compound  symmetry  system  method  remark  result  experiment
chalcopyrite CuInS2  I-42d  Pt substituting for Cu, 10% Pt  r2SCAN  -  lattice constant a 5.532 angstrom; length of lattice vector c 11.15 angstrom; ⟨d⟩ from the doped site to its 4 NNs 2.382 angstrom; change in average atomic volume 0.603 %  -
HfZrS4  -  neutral Zr vacancy in a sheet, 24-atom cell  MS0  -  electron affinity 5.1 eV  -
InGa4PAs4  R3m  -  r²SCAN+D3(BJ)-ATM  -  CBM effective mass 0.05 m_0  -
CaSO4 (calcium sulphate)  I4_1/a  -  HSE06  -  calculated largest Eg near the Fermi energy 8.251 eV; calculated highest occupied to lowest unoccupied eigenvalue gap 8.251 eV  -
Ca2AuCu  P4/mmm  -  HSE06  -  electronic density of states near the Fermi level (within about 0.4 eV) 0.572 states/eV per atom  -
MgIn2(001)  C2/c  thickness t = 6.9 Å  r2SCAN  -  calculated bandgap energy 0.0 eV  -
V2O5 (vanadium(V) oxide)  C2/m  -  HSE06+D3  -  calculated bandgap energy 3.5 eV  V2O5 (Pmmn): optical gap = 2.31 eV (powder, diffuse reflectance)
PdSnSe2(11-20)  R-3m  thickness t = 7.9 Å  rVV10  -  electronic density of states near the Fermi level (within about 0.2 eV) 0.609 states/eV per atom  -
kusachiite (copper bismuthate)  -  Bi-site Zn (Zn_{Bi}), substituted fraction x = 1/8  AM05  not the ground state; doubtful  total spin magnetic moment of the cell 0.045 μB; maximum atom-resolved spin moment 0.008 μB  -
Cs2PbCl2At2  I4/mmm  neutral Pb vacancy, 35-atom cell  r2SCAN  -  mean radial shift ⟨Δr⟩ of the defect's first neighbours (negative if inward) 0.127 angstrom; displacement d_max of the most displaced host atom 0.236 angstrom  -
YScCu2O4(11-20)  P-3m1  thickness t = 5.0 Å  HISS  -  VBM depth below vacuum 5.1 eV  -
Nb12BiSb3  Fm-3  -  PBEsol  -  electronic density of states near the Fermi level (within about 0.4 eV) 0.705 states/eV per atom; excess enthalpy over a mechanical mixture of Pm-3n Nb3Bi and Pm-3n Nb3Sb 0.487 meV/atom  -
Rh2Au3Zn4  P-3m1  (10-10) surface, 11.1 Å film  HSE06  doubtful: it includes the strain energy of another functional's geometry  surface energy 1.5 J m⁻²  -
LaCuCoP2(100)  I-4m2  thickness t = 7.9 Å  BLYP  doubtful: it includes the strain energy of another functional's geometry  surface energy 0.8 J m⁻²  -
ilmenite-type zinc metastannate(10-11)  R-3  thickness t = 17.5 Å  HISS  -  calculated direct band gap 3.953 eV  bulk ZnSnO3 (R-3): band gap = 3.7 eV (powder, optical absorption)
ZrSSe  P2/m  isolated sheet, 1-layer-thick film  r²SCAN+rVV10  -  cleaving energy 0.3 J m⁻²  -